DFT results

orthorhombic MgCd₂Zn₂Te₅ [Imm2, no. 44] was studied in r²SCAN, where its calculated smallest direct gap equals 1.685 eV.
The (010) face of monoclinic SiO₂ [Cc, no. 9] (t_film = 8.7 Å) was studied in HSE06@PBE, where its calculated smallest direct gap equals 3.729 eV. Experimentally, bulk SiO2 (P42/mnm) has an optical gap of 8.75 eV (single crystal, 290 K, optical absorption threshold).
Within HSE06@PBE, a 2D form of monoclinic CdGeI₄ [Pm, no. 6] (2-layer stack) is found to have a calculated smallest direct gap of 3.091 eV.
A 2D form of rhombohedral BiSbSeTe₂ [R3m, no. 160] (1 monolayer) was studied in PBE+D3(BJ), where its calculated smallest direct gap equals 1.081 eV.
Within GGA-PBEsol, the (100) face of orthorhombic MgZn₂Te₃ [Imm2, no. 44] (t_film = 4.4 Å) is found to have a calculated smallest direct gap of 2.559 eV.
Within PBE+D3, the (11-20) face of trigonal In₃As₂Sb [P3m1, no. 156] (t_film = 4.4 Å) is found to have a calculated smallest direct gap of 1.620 eV.
Within rev-vdW-DF2, a 2D form of trigonal MoSeTe [P-3m1, no. 164] (1 monolayer) is found to have a calculated smallest direct gap of 1.319 eV.
rhombohedral InF₃ [R-3c, no. 167] was studied in GGA-PBEsol, where its calculated smallest direct gap equals 4.224 eV. Experiment gives InF3 (R-3c) a band gap of 8.2 eV.
A 2D form of trigonal ordered In₀.₅Ga₀.₅Se [P-3m1, no. 164] (1 monolayer) was studied in LDA, where its calculated smallest direct gap equals 1.524 eV.
The (110) surface of chalcopyrite CuInSe2 [I-42d] (4.1 Å film) was studied in HSE, where its calculated smallest direct gap equals 2.152 eV. When bulk CuInSe2 (chalcopyrite, I-42d) is measured, the band gap is 1.02 eV.
Within LDA, a 2D form of rhombohedral MoS₂ (3-layer stack) is found to have a calculated smallest direct gap of 1.613 eV.
The (110) face of chalcopyrite AgInSe₂ (t_film = 8.6 Å) was studied in GGA-PBEsol, where its calculated smallest direct gap equals 1.057 eV. When bulk AgInSe2 (chalcopyrite, I-42d) is measured, the band gap is 1.24 eV.
Within r2SCAN+rVV10, the (11-20) face of rhombohedral In₂GaAl₂As₅ [R3m, no. 160] (t_film = 8.3 Å) is found to have a calculated smallest direct gap of 1.609 eV.
monoclinic ordered WS₀.₅Se₁.₅ [P2/m, no. 10] was studied in PBE0@PBE, where its calculated smallest direct gap equals 2.288 eV.
Within PW91, the (010) face of monoclinic ordered Ge₀.₅Si₀.₅O₂ [P2₁/c, no. 14] (t_film = 8.7 Å) is found to have a calculated smallest direct gap of 2.818 eV.
A 2D form of hexagonal TiSSe [P6₃mc, no. 186] (2-layer stack) was studied in LDA, where its calculated smallest direct gap equals 0.633 eV.
Within HSE03, the (11-20) face of trigonal HfSiC₂ [P3m1, no. 156] (t_film = 6.7 Å) is found to have a calculated smallest direct gap of 1.511 eV.
The (110) face of zinc-blende CdS (t_film = 8.4 Å) was studied in HSE06@PBE, where its calculated smallest direct gap equals 2.489 eV. Experimentally, bulk CdS (sphalerite, F-43m) has a band gap of 2.42 eV (298 K).
Within HSE06@PBE, trigonal ordered Mg₀.₂₅Zn₀.₇₅S [P3m1, no. 156] is found to have a calculated smallest direct gap of 3.558 eV. Experimentally, Mg0.25Zn0.75S (alloy, P63mc) has a band gap of 3.95 eV (film, 300 K, optical transmission).
The (111) face of vacancy-ordered double perovskite Cs₂SnI₆ (t_film = 20.0 Å) was studied in HSE06+D3(BJ), where its calculated smallest direct gap equals 0.934 eV.
The (010) surface of orthorhombic MgSiN2 [Pna21] (6.5 Å film) was studied in HSE, where its calculated smallest direct gap equals 4.231 eV. Experiment gives MgSiN2 (Pna21) a smallest direct gap of 6.35 eV (film, optical transmittance).
The (100) surface of LiGaO2 [Pna21] (10.8 Å film) was studied in PW91, where its calculated smallest direct gap equals 2.042 eV. When bulk LiGaO2 (Pna21) is measured, the band gap is 5.6 eV (powder, optical band gap).
The (110) surface of AlSb [F-43m] (15.2 Å film) was studied in WC, where its calculated smallest direct gap equals 1.177 eV. Experimentally, AlSb (F-43m) has a smallest direct gap of 2.22 eV (single crystal, 300 K, p-type, electroreflectance).
The (010) face of monoclinic PbSn₂O₃ [P2₁/m, no. 11] (t_film = 5.9 Å) was studied in HSE06@PBE, where its calculated smallest direct gap equals 2.208 eV.
A 2D form of rhombohedral GeBi₂Te₄ [R-3m, no. 166] (2-layer stack) was studied in HSE, where its calculated smallest direct gap equals 1.001 eV. In experiments on bulk GeBi2Te4 (R-3m), the band gap is 0.18 eV.
A (001) film of SnGeO4 (about 8 Å thick ({101} on the underlying tetragonal axes)) was studied in GGA-PBE, where its calculated smallest direct gap equals 1.016 eV.
Within HSE06@PBE, the (010) surface of In2GaAl2P5 [Cm] (8.0 Å film) is found to have a calculated smallest direct gap of 2.354 eV.
A (110) film of BP (about 11 Å thick) was studied in vdW-DF-C09, where its calculated smallest direct gap equals 1.098 eV.
The (10-10) face of GaN (t_film = 5.6 Å) was studied in HSE06@PBE, where its calculated smallest direct gap equals 3.086 eV. In experiments on bulk GaN (wurtzite, P63mc), the band gap is 3.42 eV.
The (11-20) surface of In2CTe [R3m] (8.0 Å film) was studied in GGA-PBE, where its calculated smallest direct gap equals 0.699 eV.
A (100)-oriented film of RbGaF₄ (thickness t ≈ 7 Å (ordered-cell indices), H substitution at the outermost F sites) was studied in LDA (remark: doubtful), where its calculated smallest direct gap equals 6.107 eV.
A 2D form of rhombohedral GaS [R-3m, no. 166] (4-layer stack) was studied in HSE06@PBE, where its calculated smallest direct gap equals 2.605 eV. As measured, GaS (3-layer polytype, R-3m) has a band gap of 2.55 eV (film, room-temperature photoluminescence).